First-principles data

| formula | symmetry | system | theory | remark | result | experimental value |
|---|---|---|---|---|---|---|
| TaNi3Cu3Ga | Pmmm, No. 47 | -2.4% uniaxial strain along [100] | PBEsol | - | maximum distance from Ga to its first-shell neighbors 2.632 Å | - |
| HfNbN2 | P3m1, No. 156 | - | MACE-MPA-0 (machine-learned potential) | doubtful: it relaxed to a cell whose proportions differ from the given one's by over 8% | elastic tensor component C44 42.88 GPa; ν_VRH 0.410; polycrystalline longitudinal sound velocity 5.302 km s⁻¹; isotropic aggregate VS 2.066 km s⁻¹; θD^el 291.2 K | - |
| BiSeCl | Pnma, No. 62 | at 1.5 GPa | PBE | - | maximum distance from Bi to its first-shell neighbors 2.927 Å; volumetric strain -11.47 % | - |
| Os2GaP | P2_1, No. 4 | - | PBEsol | doubtful: the gap is so narrow that the bands may be inverted | effective mass of electrons 1.51 m_e | - |
| YNi | Pm-3m, No. 221 | - | PET-OMat-S (machine-learned potential) | - | E_f -0.4 eV per atom | - |
| TiNbCo4 | F-43m, No. 216 | +1.5% biaxial strain in the (110) plane | revPBE | - | DOS near EF (about ±0.2 eV) 1.547 states/eV per atom | - |
| MgSn3O4 | Cm, No. 8 | -1.2% uniaxial strain along [001] | PBE+D3 | - | calculated smallest direct gap 1.327 eV | - |
| Sc2AlGa3N6 | Cm | at 1.5 GPa | PBE | - | maximum distance from N to its first-shell neighbors 2.218 Å; volumetric strain -1.523 % | - |
| AgSn | P4/mmm | - | PBEsol | - | average volume per atom 21 Å³/atom | - |
| BaH2 | Pnma | - | r2SCAN | - | E_f -0.6 eV per atom | formation enthalpy = -0.617 eV/atom (298 K) |
| BaHgO2 | R-3m, No. 166 | - | PBE+D3(BJ) | - | E_f -1.6 eV per atom | - |
| NaW7 | P-4m2, No. 115 | +1.5% biaxial strain in the (110) plane | PET-OMAD-S (machine-learned potential) | - | strain-induced change in total energy 7.068 meV per atom; avg. in-plane stress (+ = tension) 4.632 GPa | - |
| Al4PAs2Sb | Pm, No. 6 | +2.4% uniaxial strain along [001] | LDA | doubtful | reciprocal of the direction-averaged inverse hole effective mass 0.376 m_e | - |
| layered hexagonal ScN | - | - | GW (G0W0 from PBE) | - | calculated band gap 1.6 eV | ScN (Fm-3m): band gap = 0.9 eV |
| In3Pb | Cmmm | - | PBEsol | - | isotropic aggregate VS 0.866 km s⁻¹; θD^el 97.94 K | - |
| TiSiC2 | P3m1, No. 156 | -2% uniaxial strain along [0001] | HSE06 | - | calculated band gap 2.0 eV | - |
| CSi3 | R3m, No. 160 | +1.2% biaxial strain in the (0001) plane | GFN1-xTB (tight binding) | - | average volume per atom 17 Å³/atom | - |
| Si6Ge5Sn | P3m1 | - | PBEsol | - | average volume per atom 22 Å³/atom | - |
| CdI2-type HfS2 | - | +2% uniaxial strain along [1-100] | GW (G0W0 from LDA) | - | calculated band gap 1.9 eV | unstrained HfS2 (1T layered, P-3m1): band gap = 2.0 eV |
| TaNbMo2P4 | Amm2, No. 38 | +1.5% biaxial strain in the (001) plane | PBE | - | average volume per atom 16 Å³/atom | - |
| La2YAlO6 | C2/m | - | LDA | - | calculated smallest direct gap 4.248 eV | - |
| Sn2GeSi | P3m1, No. 156 | at 3 GPa | GFN1-xTB (tight binding) | - | average volume per atom 27 Å³/atom | - |
| ZrGe2N4 | R3m | - | PBE | - | crystal density 5.964 g/cm³; average nearest-neighbor distance 1.996 Å; lattice parameter along the a axis 6.084 Å; Zr-site bond distance averaged over the first neighbor shell 2.123 Å | - |
| Al2PAs | Cm, No. 8 | - | PBEsol | - | energy difference ΔE with respect to the Cc phase 0.61 meV per atom | - |